Calculated properties

We ran r2SCAN on N₂RuZr [R3̄m, No. 166] (+3% [112̄0] uniaxial strain, lateral dimensions fixed) and found that its calculated band gap is 0.7 eV.

We ran SCAN on a sheet of Mo2S3Se (+2% biaxial strain in its plane) (remark: doubtful) and found that its electron affinity is 4.8 eV.

When CaCdSn₂ [Amm2, No. 38] is calculated with LAK, the average DOS within approximately ±0.2 eV of the Fermi level is 0.365 states/eV per atom and the mean Fermi speed is 7.092 10⁵ m/s.

We ran PBE on O₅Ta₂ [Pmm2, No. 25] ((100)-plane biaxial strain: +3%) and found that its mean atomic volume is 13 Å³ per atom. Experimentally, unstrained O5Ta2 (Pmmm) has a volume of 12.73 Å³/atom (diffraction).

When CrCu₄F₁₂Na [Cmmm, No. 65] is calculated with r2SCAN, the net magnetization is 0.4 Bohr magnetons per atom.

When Ge2Si [Imm2] (at 8 GPa) is calculated with PBEsol, the a is 3.842 Å, the unit-cell parameter b is 11.50 Å, the unit-cell edge length c is 5.416 Å, the density ρ is 4.810 g/cm³, the mean nearest-neighbour distance is 2.338 Å and the shortest bond length from Ge to its first coordination sphere is 2.330 Å.

When CoIrNi₆Si₈ [Pm, No. 6] is calculated with LAK (remark: doubtful: it includes the strain energy of another functional's geometry), the formation energy from the elements is -0.4 eV per atom.

When CoNb₂Ru [P4/mmm, No. 123] is calculated with MACE-MPA-0 (machine-learned potential) (remark: not the ground state), the c44 is 48.68 GPa, the VRH Poisson's ratio is 0.398, the longitudinal sound velocity v_l (polycrystalline) is 5.270 km/s, the isotropic aggregate V_S is 2.168 km/s and the Debye temperature from elastic wave velocities is 293.9 K.

When Zn2SSe [P-4m2] is calculated with PBEsol, the mean atomic volume is 21 Å³ per atom.

We ran AM05 on fluorite-type NiSi₂ and found that its mean atomic volume is 13 Å³ per atom. Experimentally, it has a volume of 13.17 Å³/atom (diffraction).

We ran r2SCAN on strontiofluorite (F₂Sr) ((110)-plane biaxial strain: +0.8%) and found that its calculated band gap is 7.6 eV.

When BaSnTe2 [R-3m] is calculated with PBEsol, the bulk modulus B_0 is 38 GPa.

We ran PBE on CrB-type SiY ((100)-plane biaxial strain: -2.4%) and found that its average DOS within approximately ±0.2 eV of the Fermi level is 0.504 states/eV per atom, its mean Fermi speed is 4.469 10⁵ m/s, its E(ε) − E(0) is 15.11 meV per atom and its average in-plane stress (tensile positive) is -4.816 GPa.

When Al₈AsP₇ [R3, No. 146] is calculated with GFN1-xTB (tight binding), the minimum optical phonon frequency ω_min at the Γ point (imaginary modes negative) is 84.09 cm⁻¹.

We ran PBE on BrCu₂Sb [P3m1, No. 156] and found that its mean atomic volume is 24 Å³ per atom.

We ran PBE on AgCl₆K₂Lu [Fm3̄m, No. 225] (at 2 GPa) and found that its mean atomic volume is 28 Å³ per atom.

When Fe₇Ni₃Rh₄ [Pm, No. 6] (in the Fe₇Co₄Ni₃ lattice) is calculated with PBE, the net magnetization is 1.4 Bohr magnetons per atom.

When As₂In₆P₃Sb [P3m1, No. 156] ((0001)-plane biaxial strain: -1%) is calculated with GFN1-xTB (tight binding), the E(ε) − E(0) is 1.630 meV per atom and the average in-plane stress (tensile positive) is -0.956 GPa.

We ran vdW-DF-cx on Mg4SeTe3 [P3m1] (+0.75% biaxial strain in the (0001) plane) and found that its mean atomic volume is 32 Å³ per atom.

When Ga6PAs3Sb2 [Cm] is calculated with PBEsol, the avg. 1NN shell distance (Ga site) is 2.791 Å.

We ran PBE on Cu [Fm-3m] and found that its average DOS within approximately ±0.2 eV of the Fermi level is 0.304 states/eV per atom, its mean Fermi speed is 10.91 10⁵ m/s, its modulus of rigidity (Hill average) is 50.36 GPa, its Hill-averaged Young's modulus is 134.8 GPa, its c11 is 173.7 GPa and its c12 is 121.8 GPa. As measured, it has a shear modulus of 44 GPa (approximate value), a Young's modulus of 123 GPa (approximate), a C11 of 169 GPa (cubic, 298 K) and a C12 of 121.4 GPa (cubic, single crystal, 298 K).

We ran PBEsol on Mg₅S₆Zn [C2/m, No. 12] (remark: without LO-TO splitting) and found that its highest phonon wavenumber at q = 0 (without LO–TO splitting) is 380 cm⁻¹.

We ran PBEsol on AuCuSi₄Zr₂ [P4̄m2, No. 115] and found that its average DOS within approximately ±0.2 eV of the Fermi level is 0.424 states/eV per atom.

We ran MACE-MPA-0 (machine-learned potential) on N₄PSc₅ [R3̄m, No. 166] (remark: without LO-TO splitting) and found that its highest phonon wavenumber at q = 0 (without LO–TO splitting) is 591 cm⁻¹.

When As₃Cr₂Hg₄I₃ [Pm, No. 6] (non-spin-polarized) is calculated with SCAN, the average DOS within approximately ±0.4 eV of the Fermi level is 0.826 states/eV per atom.

We ran PBE+D3(BJ) on MoS₄W [P6̄m2, No. 187] and found that its minimum optical phonon frequency ω_min at the Γ point (imaginary modes negative) is 32.72 cm⁻¹, its average ε_∞ is 12.19 and its long-wavelength refractive index n_∞ averaged over polarisation directions is 3.492.

We ran PBE on AlGa₄InSb₆ [P3m1, No. 156] and found that its mean atomic volume is 31 Å³ per atom.

We ran PET-MAD-S 1.6 (machine-learned potential) on MgS₅Zn₄ [R3m, No. 160] (at 8 GPa) and found that its mean atomic volume is 18 Å³ per atom.

When antiperovskite Ca3PbO [Pm-3m] is calculated with SevenNet-l3i5 (machine-learned potential), the longitudinal sound velocity v_l (polycrystalline) is 4.629 km/s, the isotropic aggregate V_S is 2.602 km/s and the Debye temperature from elastic wave velocities is 302.0 K.

When CCrSiTi [R3m, No. 160] is calculated with r2SCAN, the mean atomic volume is 12 Å³ per atom.

When In₂SSe [P3m1, No. 156] (P3m1 atomic arrangement with 33% mixed pairs) is calculated with PBE+D3(BJ), the formation energy from the elements is -0.5 eV per atom.

When Ba₂O₆PbZr [Fm3̄m, No. 225] ((111)-plane biaxial strain: +2%) is calculated with MACE-MPA-0 (machine-learned potential), the E(ε) − E(0) is 8.742 meV per atom and the average in-plane stress (tensile positive) is 4.334 GPa.